| Crystal | Space group | System | measured | Theory | Remark | Highest zone-center phonon [cm⁻¹] |
|---|---|---|---|---|---|---|
| Cr1 O4 Sn1 | P2₁3, No. 198 | - | - | CHGNet 0.3.0 (machine-learned potential) | without LO-TO splitting | 876 |
| Cu1 O1 | P4₂/mmc, No. 131 | - | Cu1 O1 (monoclinic (tenorite), C2/c): highest zone-centre phonon = 625 cm⁻¹ (powder, 300 K, Raman spectroscopy) | PBEsol | without LO-TO splitting | 543 |
| ordered Ta₀.₅Nb₀.₅Mn | P4/mmm, No. 123 | on the lattice of HfNbMn2 | - | r2SCAN | without LO-TO splitting | 281 |
| Cd2 S2 Se3 Zn3 | R3m, No. 160 | +1% biaxial strain in the (11-20) plane | - | PET-OMAD-S (machine-learned potential) | without LO-TO splitting | 315 |
| ScO2 | C2/m | +3% uniaxial strain along [100], other dimensions held | - | PET-OMat-S+D3(BJ) (machine-learned potential) | without LO-TO splitting | 888 |
| F3 I1 | Cmc2₁, No. 36 | - | - | HSE06+D3(BJ) | without LO-TO splitting | 633 |
| BaAgBr6 | R-3m | - | - | PET-MAD-S 1.6 (machine-learned potential) | without LO-TO splitting | 180 |
| Ba4 Lu1 O10 Y3 | Cm, No. 8 | -3% biaxial strain in the (010) plane, other dimensions held | - | r2SCAN | without LO-TO splitting | 722 |
| ordered GaP₀.₇₅Sb₀.₂₅ | Amm2, No. 38 | - | - | r2SCAN | without LO-TO splitting | 360 |
| Ag2 Li1 Lu1 P2 | P-3m1, No. 164 | - | - | PBEsol | without LO-TO splitting | 360 |
| TiMo2GaC2 | P63/mmc | - | - | PBEsol | without LO-TO splitting | 730 |
| Re2FeSn3 | Cmmm | on the lattice of Mn2FeSn3 | - | SevenNet-0 (machine-learned potential) | without LO-TO splitting | 241 |
| Ca1 In1 Zn2 | P4/mmm, No. 123 | - | - | vdW-DF-cx | without LO-TO splitting | 228 |
| ordered Mg₀.₄Zn₀.₆O | Cm, No. 8 | on the lattice of Cd2Zn3O5 | - | MACE-MPA-0 (machine-learned potential) | without LO-TO splitting | 463 |
| Co4 Ni1 Pd1 Y6 | I4/mmm, No. 139 | - | - | PET-OMat-S (machine-learned potential) | without LO-TO splitting | 194 |
| CaSn2Se3 | P-3m1 | - | - | PBEsol | without LO-TO splitting | 207 |
| ordered Ga₀.₇₅Al₀.₂₅Sb | P3m1, No. 156 | - | - | PBEsol | without LO-TO splitting | 318 |
| NiAs-type SnCu | P6₃/mmc, No. 194 | +2.4% biaxial strain in the (10-10) plane | - | optB88-vdW | without LO-TO splitting | 164 |
| PbSe2 | I4/mcm | +1.5% biaxial strain in the (001) plane, other dimensions held | - | PET-MAD-S 1.6 (machine-learned potential) | without LO-TO splitting | 244 |
| Fe1 Na1 S3 | R-3, No. 148 | +2% biaxial strain in the (0001) plane | - | PET-MAD-S 1.6 (machine-learned potential) | doubtful: it relaxed to a cell whose proportions differ from the given one's by over 8%; without LO-TO splitting | 383 |
| Ag1 Ga1 S2 | Cc, No. 9 | - | Ag1 Ga1 S2 (I-42d): highest zone-centre phonon = 368.3 cm⁻¹ (E(TO) mode) | PET-OMAD-S (machine-learned potential) | without LO-TO splitting | 349 |
| Al2 Mo1 Pt1 | P4/mmm, No. 123 | - | - | PET-MAD-S 1.6 (machine-learned potential) | without LO-TO splitting | 376 |
| ordered Mg₀.₂₅Cd₀.₇₅S | P-43m, No. 215 | -2.4% biaxial strain in the (001) plane | - | HSE06 | without LO-TO splitting | 342 |
| AgMg2AlSe4 | I-42m | - | - | PBEsol | without LO-TO splitting | 350 |